| Crystal | Symmetry | Case | Method | Remark | Result | expt. |
|---|---|---|---|---|---|---|
| Na2CdSiO4 | C2221 | - | DFT (PBEsol) | doubtful | hole mass (harmonic mean over directions) 3.487 m_e | - |
| trigonal Mg2Zn2S3Se | No. 156 | +2.4% biaxial strain in the (10-10) plane | BLYP+D3 | - | hole mass (harmonic mean over directions) 0.605 m_e; energy relative to the unstrained cell 8.794 meV/atom; mean in-plane stress, positive in tension 2.598 GPa | - |
| wurtzite InP | - | -1% biaxial strain in the (11-20) plane | DFT (PBEsol) | - | hole mass (harmonic mean over directions) 0.152 m_e; energy relative to the unstrained cell 2.163 meV/atom; mean in-plane stress, positive in tension -1.267 GPa | InP (P63mc): hole mass = 0.81 m_e (nanostructure, along c, magneto-photoluminescence up to 29 T) |
| monoclinic Sn3Ge5Se7Te | No. 6 | - | MS2 | - | hole mass (harmonic mean over directions) 0.341 m_e | - |
| trigonal W2MoO9 | No. 164 | +1.2% biaxial strain in the (11-20) plane | DFT (r2SCAN) | doubtful | hole mass (harmonic mean over directions) 1.772 m_e | - |
| tetragonal BaPbHf2O6 | No. 123 | - | vdW-DF | doubtful | hole mass (harmonic mean over directions) 1.753 m_e | - |
| La2TaSbO8 | Cm | +2% biaxial strain in the (010) plane | DFT (PBEsol) | doubtful | hole mass (harmonic mean over directions) 2.319 m_e | - |
| monoclinic In2GaAlN4 | No. 8 | - | DFT (PBE) | - | hole mass (harmonic mean over directions) 0.292 m_e | - |
| cubic K2CuBiBr6 | No. 225 | on the lattice of K2CuBiI6 | r2SCAN+D3(BJ) | - | hole mass (harmonic mean over directions) 0.759 m_e | - |
| InGaAl2O6 | Cm | +4.5% biaxial strain in the (010) plane | DFT (PBEsol) | - | hole mass (harmonic mean over directions) 4.133 m_e; energy relative to the unstrained cell 42.03 meV/atom; mean in-plane stress, positive in tension 13.37 GPa | - |
| orthorhombic Sn2ZrTiO6 | No. 25 | +1.5% uniaxial strain along [010] | DFT (r2SCAN) | doubtful | hole mass (harmonic mean over directions) 0.526 m_e | - |
| tetragonal PbF2 | No. 92 | - | DFT (PBEsol) | doubtful | hole mass (harmonic mean over directions) 2.929 m_e | - |
| monoclinic Cu2InGaO4 | No. 10 | - | DFT (LDA) | doubtful | hole mass (harmonic mean over directions) 1.057 m_e | - |
| monoclinic W2Mo2S3Se5 | No. 8 | - | GFN1-xTB (tight binding) | doubtful | hole mass (harmonic mean over directions) 1.340 m_e | - |
| rhombohedral Mg2CdZn2O5 | No. 160 | -2% uniaxial strain along [11-20] | DFT (PBE) | - | hole mass (harmonic mean over directions) 0.932 m_e; energy relative to the unstrained cell 1.773 meV/atom; uniaxial stress, positive in tension -2.162 GPa | - |
| monoclinic Sn4SSeTe2 | No. 6 | - | rSCAN | - | hole mass (harmonic mean over directions) 0.183 m_e | - |
| rhombohedral MnO | No. 166 | -1% uniaxial strain along [11-20] | DFT (PBEsol) | - | hole mass (harmonic mean over directions) 0.703 m_e; largest spin moment on one atom 4.262 μB; energy relative to the unstrained cell 0.603 meV/atom; uniaxial stress, positive in tension -1.728 GPa | unstrained MnO (NaCl type, rhombohedrally distorted, R-3m): ordered moment = 4.7 μB (for Mn) |
| rhombohedral PbZnSeTe | No. 160 | - | TASK | - | hole mass (harmonic mean over directions) 0.487 m_e | - |
| tetragonal HfZrGe2O8 | No. 82 | - | DFT (PBE) | doubtful | hole mass (harmonic mean over directions) 1.415 m_e | - |
| rhombohedral ZrSi3O8 | No. 160 | - | vdW-DF-C09 | - | hole mass (harmonic mean over directions) 1.661 m_e | - |
| TaNb3N4 | Pmm2 | - | SCAN | doubtful | hole mass (harmonic mean over directions) 0.227 m_e | - |
| rhombohedral MgGeN2 | No. 160 | - | DFT (PBEsol) | doubtful: the gap is so narrow that the bands may be inverted | hole mass (harmonic mean over directions) 0.289 m_e | - |
| rhombohedral PbSnP2 | No. 160 | - | PBE+D3 | - | hole mass (harmonic mean over directions) 0.414 m_e | - |
| orthorhombic ordered MoS0.5Te1.5 | No. 44 | +0.5% biaxial strain in the (010) plane | rev-vdW-DF2 | - | hole mass (harmonic mean over directions) 1.533 m_e; energy relative to the unstrained cell 0.556 meV/atom; mean in-plane stress, positive in tension 0.840 GPa | - |
| tetragonal Hf2SnO6 | No. 139 | at 4 GPa | GLLB-SC | - | hole mass (harmonic mean over directions) 0.904 m_e | - |
| monoclinic Li2TaNbO6 | No. 5 | -1% uniaxial strain along [010] | DFT (PBE) | doubtful | hole mass (harmonic mean over directions) 1.508 m_e | - |
| monoclinic Hf4N4SO | No. 8 | - | SCAN | - | hole mass (harmonic mean over directions) 2.815 m_e | - |
| hexagonal BaCl2 | No. 189 | - | DFT (LDA) | - | hole mass (harmonic mean over directions) 1.073 m_e | - |
| tetragonal ZnSnO2 | No. 107 | - | DFT (PBEsol) | - | hole mass (harmonic mean over directions) 0.535 m_e | - |
| rhombohedral KLiTa2O6 | No. 146 | - | DFT (PBE) | doubtful | hole mass (harmonic mean over directions) 1.947 m_e | - |
| tetragonal LiCs3BrICl2 | No. 123 | - | DFT (PBEsol) | doubtful | hole mass (harmonic mean over directions) 1.108 m_e | - |
| rhombohedral ordered CdS0.6Se0.4 | No. 160 | -0.75% uniaxial strain along [0001] | DFT (PBEsol) | - | hole mass (harmonic mean over directions) 0.247 m_e; energy relative to the unstrained cell 0.363 meV/atom; uniaxial stress, positive in tension -0.479 GPa | - |